Calculated properties

delta1-MoN, under biaxial strain of -3% in the (10-10) plane, other dimensions fixed by SevenNet-0 (machine-learned potential) (remark: without LO-TO splitting) -> highest zone-center phonon frequency 464 cm-1
In5GaAs6 [#115], at p = 1 GPa by DFT-PBEsol (remark: without LO-TO splitting) -> highest zone-center phonon frequency 243 cm-1
Cd2HgS3 [Imm2], -2.25% biaxial strain in the (001) plane by MACE-MPA-0+D3(BJ) (machine-learned potential) (remark: without LO-TO splitting) -> highest zone-center phonon frequency 282 cm-1
Al3BN4 [#215], under biaxial strain of +3.6% in the (001) plane, other dimensions fixed by DFT-PBEsol (remark: without LO-TO splitting) -> highest zone-center phonon frequency 714 cm-1
wurtzite AlN, (0001) biaxial strain, ε = -2.4% by MEAM (force field) (remark: without LO-TO splitting) -> highest zone-center phonon frequency 849 cm-1; vs experiment: AlN (F-43m): highest zone-centre phonon = 646 cm⁻¹ (film, infrared spectroscopic ellipsometry)
NbMo [R-3m] by DFT-PBE (remark: without LO-TO splitting) -> highest zone-center phonon frequency 222 cm-1
rhombohedral Al4C3 [R-3m], +3% biaxial strain in the (0001) plane by DFT-PBEsol (remark: without LO-TO splitting) -> highest zone-center phonon frequency 863 cm-1; vs experiment: Al4C3 (R-3m): highest zone-centre phonon = 864 cm⁻¹ (the highest of six Raman-active modes, at room temperature, by Raman spectroscopy, on a powder)
CsCl-type InLa [#221] by PET-OMat-S (machine-learned potential) (remark: without LO-TO splitting) -> highest zone-center phonon frequency 94 cm-1
SnCdTe2 [P4/mmm] by PBEsol+D3(BJ) (remark: without LO-TO splitting) -> highest zone-center phonon frequency 123 cm-1
cubic BaZrO3 [Pm-3m], at 1.5 GPa by DFT (LDA) (remark: without LO-TO splitting) -> highest zone-center phonon frequency 535 cm-1; vs experiment: BaZrO3 (cubic perovskite, Pm-3m) at ambient pressure: highest zone-centre phonon = 516 cm⁻¹ (single crystal, infrared reflectivity with Kramers-Kronig analysis)
ordered Si0.5Ge0.5 [#51], at p = 1.5 GPa by DFT-PBEsol (remark: without LO-TO splitting) -> highest zone-center phonon frequency 490 cm-1; vs experiment: Si0.5Ge0.5 (diamond-type random alloy, Fd-3m): highest zone-centre phonon = 490 cm⁻¹ (film, 300 K, Raman scattering)
rock-salt TaC [#225], at p = 7.5 GPa by DFT-PBE (remark: without LO-TO splitting) -> highest zone-center phonon frequency 564 cm-1
ordered AgBr0.75Cl0.25 [#221] by GFN1-xTB (tight binding) (remark: without LO-TO splitting) -> highest zone-center phonon frequency 134 cm-1
WN2 [#187], +2% axial strain in the [1-100] direction by DFT-PBEsol (remark: without LO-TO splitting) -> highest zone-center phonon frequency 1084 cm-1
LaScAl2O6 [#164] by MACE-MPA-0 (machine-learned potential) (remark: without LO-TO splitting) -> highest zone-center phonon frequency 786 cm-1
RbPbF3 [#221], at p = 2 GPa by DFT-PBE (remark: doubtful; without LO-TO splitting) -> highest zone-center phonon frequency 253 cm-1
rhombohedral GeTe by DFT (r2SCAN) (remark: without LO-TO splitting) -> highest zone-center phonon frequency 157 cm-1; vs experiment: highest zone-centre phonon = 127 cm⁻¹ (rhombohedral ferroelectric, Raman scattering)
NiFI, two-dimensional crystal by DFT-PBEsol (remark: without LO-TO splitting) -> highest zone-center phonon frequency 303 cm-1
CdHgSSe [#160] by Stillinger-Weber (force field) (remark: without LO-TO splitting) -> highest zone-center phonon frequency 344 cm-1
P2O3 [Fd-3m] by r2SCAN+D3(BJ) (remark: without LO-TO splitting) -> highest zone-center phonon frequency 903 cm-1
ordered In0.5Ga0.5Se [#160] by PBE+D3(BJ) (remark: without LO-TO splitting) -> highest zone-center phonon frequency 263 cm-1
zinc-blende GaSb [#216], constrained to the AlSb lattice by DFT-PBE (remark: without LO-TO splitting) -> highest zone-center phonon frequency 207 cm-1; vs experiment: unstrained GaSb (zinc blende, F-43m): highest zone-centre phonon = 225.6 cm⁻¹ (Raman scattering)
B2 RuAl by DFT (r2SCAN) (remark: without LO-TO splitting) -> highest zone-center phonon frequency 325 cm-1
AlGaCO [#160] by DFT-PBE (remark: without LO-TO splitting) -> highest zone-center phonon frequency 685 cm-1
TaVS5 [#107] by SevenNet-l3i5 (machine-learned potential) (remark: without LO-TO splitting) -> highest zone-center phonon frequency 486 cm-1
chalcopyrite ZnGeAs2 [I-42d], +1.5% uniaxial strain along [001], other dimensions held by DFT-PBE (remark: without LO-TO splitting) -> highest zone-center phonon frequency 251 cm-1; vs experiment: unstrained ZnGeAs2 (I-42d): highest zone-centre phonon = 276 cm⁻¹ (room-temperature micro-Raman)
Pd3Au3Sn2 [#160] by PET-OMat-S (machine-learned potential) (remark: without LO-TO splitting) -> highest zone-center phonon frequency 143 cm-1
SiO2 [#141], ε = -2.4% along [100], all other strain components zero by non-SCC DFTB (tight binding) (remark: without LO-TO splitting) -> highest zone-center phonon frequency 1241 cm-1; vs experiment: unstrained SiO2 (P42/mnm): highest zone-centre phonon = 966.2 cm⁻¹ (Raman)
Al3AsSb2 [#156], (11-20) biaxial strain, ε = -1.5% by PET-MAD-S 1.6+D3(BJ) (machine-learned potential) (remark: without LO-TO splitting) -> highest zone-center phonon frequency 372 cm-1
ordered Al0.75In0.25N [#221], ε = -3% along [110], all other strain components zero by DFT (LDA) (remark: without LO-TO splitting) -> highest zone-center phonon frequency 812 cm-1
B2 PdLi, under biaxial strain of +2% in the (001) plane, other dimensions fixed by PET-OMAD-S (machine-learned potential) (remark: without LO-TO splitting) -> highest zone-center phonon frequency 370 cm-1
wurtzite MgO, constrained to the ZnO lattice by PET-OMat-S (machine-learned potential) (remark: without LO-TO splitting) -> highest zone-center phonon frequency 510 cm-1; vs experiment: unstrained MgO (rocksalt, Fm-3m): highest zone-centre phonon = 396 cm⁻¹ (single crystal, 300 K, infrared spectroscopic ellipsometry)